Crystal & Symmetry & Theory & Cell volume per atom [Å3/atom] & measured \\
\hline
AlN & F-43m & LDA & 10.2 & AlN (P63mc): volume = 10.43 Å³/atom (diffraction) \\